Rb₂Sb₂Al₂O₇ (P3̄m1, #164), nitrogen-on-oxygen substitution (5-fold site), sublattice concentration 1/14 by LAK (remark: doubtful) -> calculated widest gap near the Fermi level 1.395 eV
Ac₂PH₂Br (P3̄m1, #164) by HSEsol -> calculated widest gap near the Fermi level 2.159 eV, calculated gap between filled and empty levels 2.159 eV
MgCdIn₄O₈ (C2/m, #12), neutral oxygen vacancy (next to 1 Cd, 2 In and 1 Mg), 28 atoms per supercell by RS-DDH -> calculated widest gap near the Fermi level 1.834 eV, calculated gap between filled and empty levels 1.834 eV
PbSe2 (Pa-3) by HISS -> calculated widest gap near the Fermi level 1.171 eV, calculated gap between filled and empty levels 1.171 eV
Cs₂NaInBr₆ (Fm3̄m, #225), neutral cesium interstitial, 30 atoms per supercell by DFT-HSE06 -> calculated widest gap near the Fermi level 2.578 eV, calculated gap between filled and empty levels 0.000 eV
double perovskite LiLa₂RuO₆ by DFT-HSE06 (remark: not the ground state) -> calculated widest gap near the Fermi level 2.271 eV, calculated gap between filled and empty levels 2.271 eV, largest spin moment on one atom 1.833 μB [experiment: ordered moment = 2.2 μB (for Ru, give or take 0.2, by neutron diffraction)]
BeZnSn2As4 (I-42m), neutral Zn-on-Sn antisite, 32-atom cell by DFT-HSE06 -> calculated widest gap near the Fermi level 0.593 eV, calculated gap between filled and empty levels 0.000 eV
Ge8SSe7 (Pm), Br substituting for Se (site 3 of 5), 1 in 14 by DFT-HSE06 -> calculated widest gap near the Fermi level 1.265 eV, calculated gap between filled and empty levels 0.000 eV
lanthanum zirconium oxide pyrochlore, gold-on-zirconium substitution, sublattice concentration 1/8 by DD-r2SCANH (remark: doubtful) -> calculated widest gap near the Fermi level 2.525 eV
K₂HfPoO₆ (Fm3̄m, #225), niobium-on-hafnium substitution, sublattice concentration 1/4 by DFT-HSE06 (remark: doubtful) -> calculated widest gap near the Fermi level 1.200 eV
Sn₂GeSiO₈ (Imm2, #44), neutral oxygen vacancy (site 1 of 4), 36 atoms per supercell by r2SCAN+D3(BJ)-ATM -> calculated widest gap near the Fermi level 2.066 eV, calculated gap between filled and empty levels 2.066 eV
Sr₄GeS₅ (I4, #79) by DD-RSH-CAM -> calculated widest gap near the Fermi level 3.654 eV, calculated gap between filled and empty levels 3.654 eV
Pb₄SSe₂Te (R3m, #160), antimony-on-lead substitution (next to 3 Se and 3 Te), sublattice concentration 1/16 by optB86b-vdW -> calculated widest gap near the Fermi level 0.482 eV, calculated gap between filled and empty levels 0.000 eV
InCrS₃, neutral chromium-on-indium antisite in a sheet, 20 atoms per supercell by DFT-r2SCAN -> calculated widest gap near the Fermi level 1.304 eV, calculated gap between filled and empty levels 1.304 eV
ordered ZnS₀.₅Se₀.₅ (Cm, #8), neutral sulfur vacancy (site 2 of 3), 36 atoms per supercell by DFT-PBEsol -> calculated widest gap near the Fermi level 1.337 eV, calculated gap between filled and empty levels 1.337 eV
stannite Ag₂CdSnS₄ by HSE03+SOC -> calculated widest gap near the Fermi level 1.141 eV, calculated gap between filled and empty levels 1.141 eV